{"formula": "Sr2Cu2ZnO2Se2", "sg": "I4/mmm", "xc": "PBEsol+SOC", "calculated smallest direct gap [eV]": 0.486, "experiment": "band gap 2.16 eV (powder, diffuse reflectance)"}
{"formula": "lanthanum phosphate", "sg": "I4_1/a", "xc": "hybrid DFT (HSE06)", "calculated smallest direct gap [eV]": 6.950, "hole mass (harmonic mean over directions) [m_e]": 2.489, "shear modulus (Hill average) [GPa]": 45.23, "Young's modulus (Hill average) [GPa]": 122.9, "elastic constant C11 [GPa]": 231.1, "elastic constant C12 [GPa]": 118.4, "experiment": "LaPO4 (P21/c): optical gap 8.0 eV (host exciton creation energy near 10 K), Young's modulus 133 GPa (polycrystal); LaPO4 (monazite, P21/c): shear modulus 53 GPa"}
{"formula": "AlGa4YAs6", "sg": "P3m1", "xc": "DFT (PBEsol)", "calculated smallest direct gap [eV]": 0.526}
{"formula": "zinc-blende CdSe", "sg": "F-43m", "case": "-1% uniaxial strain along [110]", "xc": "M08-HX", "calculated smallest direct gap [eV]": 3.728, "experiment": "unstrained CdSe (sphalerite, F-43m): band gap 1.7 eV (300 K, direct)"}
{"formula": "Al5P2As2N", "sg": "R3m", "xc": "DFT (r2SCAN)", "calculated smallest direct gap [eV]": 0.413}
{"formula": "AuAgY2Ca2Te6", "sg": "Amm2", "case": "+2% equibiaxial strain in (001)", "xc": "hybrid DFT (HSE06)", "calculated smallest direct gap [eV]": 1.627}
{"formula": "barium peroxide", "sg": "I4_1/amd", "xc": "HISS+SOC", "remark": "doubtful: the run may have ended in a false, metastable or unconverged electronic or spin state", "calculated smallest direct gap [eV]": 0.274}
{"formula": "Na3Li3TePo2", "sg": "Imm2", "case": "+0.75% uniaxial strain along [001]", "xc": "DFT (r2SCAN)", "calculated smallest direct gap [eV]": 2.350}
{"formula": "Ca2HgZnSe4", "sg": "R3m", "case": "on the lattice of Ca2HgZnS4", "xc": "DD-r2SCANH", "calculated smallest direct gap [eV]": 2.224}
{"formula": "ordered GaAs0.8Sb0.2", "sg": "Imm2", "xc": "PBEsol0", "calculated smallest direct gap [eV]": 1.390}
{"formula": "carbonyl sulfide", "sg": "R3m", "xc": "r2SCANh", "calculated smallest direct gap [eV]": 6.256}
{"formula": "LiAlO2", "sg": "I41/amd", "xc": "mBJ", "calculated smallest direct gap [eV]": 8.226}
{"formula": "Ga6InAs5Sb2", "sg": "Imm2", "case": "-2% equibiaxial strain in (001)", "xc": "r2SCAN+SOC", "remark": "doubtful: the gap is so narrow that the bands may be crossed or inverted", "calculated smallest direct gap [eV]": 0.084}
{"formula": "orthorhombic LaScO3", "sg": "Pnma", "xc": "DFT (PBEsol)", "calculated smallest direct gap [eV]": 3.928, "experiment": "band gap 6.0 eV (onset of optical conductivity)"}
{"formula": "Ca2MgF6", "sg": "P-31m", "xc": "DFT (r2SCAN)", "calculated smallest direct gap [eV]": 7.663}
{"formula": "RuTaAs", "sg": "F-43m", "case": "(111) plane strained biaxially by +3%, remaining dimensions unchanged", "xc": "B3PW91", "calculated smallest direct gap [eV]": 1.463}